| Crystal | Space group | Method | Result | lab value |
|---|---|---|---|---|
| Sr3LaMn4O12 | No. 111 | r2SCAN+U | magnetization 0.67 T; spin polarisation at the Fermi level 100 % | - |
| Sc4Ir3Ga | No. 123 | r2SCAN meta-GGA | magnetization 0.015 T; spin polarisation at the Fermi level 22 % | - |
| Y12Ni5Bi | No. 71 | r2SCAN meta-GGA | magnetization 0.013 T; spin polarisation at the Fermi level 3 % | - |
| AlV4Te8 | No. 216 | r2SCAN+rVV10 | magnetization 0.24 T | - |
| Y2Co3Si5 | No. 72 | r2SCAN meta-GGA | magnetization 0.048 T; spin polarisation at the Fermi level -8 % | - |
| TaV2S6 | No. 2 | r2SCAN+rVV10 | magnetization 0.19 T; spin polarisation at the Fermi level 55 % | - |
| Ta3WSe8 | Cm | r2SCAN+rVV10 | magnetization 0.041 T; spin polarisation at the Fermi level 39 % | - |
| Ba3EuF10 | P-1 | r2SCAN meta-GGA | magnetization 0.25 T; spin polarisation at the Fermi level 100 % | - |
| Fe4Ni15Zn | P4/mmm | r2SCAN meta-GGA | magnetization 1.20 T; spin polarisation at the Fermi level -44 % | - |
| Fr3Mn2I8 | R-3m | r2SCAN+U+rVV10 | magnetization 0.17 T; spin polarisation at the Fermi level 100 % | - |
| Ba6Tl5 | No. 71 | r2SCAN meta-GGA | magnetization 0.027 T; spin polarisation at the Fermi level -79 % | - |
| Na2Pu2O7 | No. 12 | r2SCAN meta-GGA | magnetization 0.30 T | - |
| MgCoO3 | No. 62 | r2SCAN+U | magnetization 0.27 T | - |
| HfCrC | No. 189 | r2SCAN meta-GGA | magnetization 0.49 T; spin polarisation at the Fermi level -10 % | - |
| KAg2CuCl6 | P1 | r2SCAN+rVV10 | magnetization 0.045 T; spin polarisation at the Fermi level 7 % | - |
| Np2OBr8 | No. 71 | r2SCAN+rVV10 | magnetization 0.12 T | - |
| RbK2PuF6 | No. 14 | r2SCAN+U | magnetization 0.28 T | - |
| MgCd2RuO6 | No. 14 | r2SCAN meta-GGA | magnetization 0.21 T; spin polarisation at the Fermi level 100 % | - |
| Ba5GaAl5 | No. 187 | r2SCAN meta-GGA | magnetization 0.031 T; spin polarisation at the Fermi level -15 % | - |
| CaCu3Sn4O12 | No. 204 | r2SCAN meta-GGA | magnetization 0.16 T | - |
| NiPt | No. 166 | r2SCAN meta-GGA | magnetization 0.50 T; spin polarisation at the Fermi level -41 % | Ni0.5Pt0.5 (alloy, Fm-3m): saturation moment per atom 0.22 μB (average moment per atom) |
| Ba2CdPuS5 | No. 36 | r2SCAN+rVV10 | magnetization 0.20 T | - |
| NaNpSe2 | No. 166 | r2SCAN+rVV10 | magnetization 0.44 T | - |
| KNaPuBr6 | P-31c | r2SCAN+rVV10 | magnetization 0.15 T | - |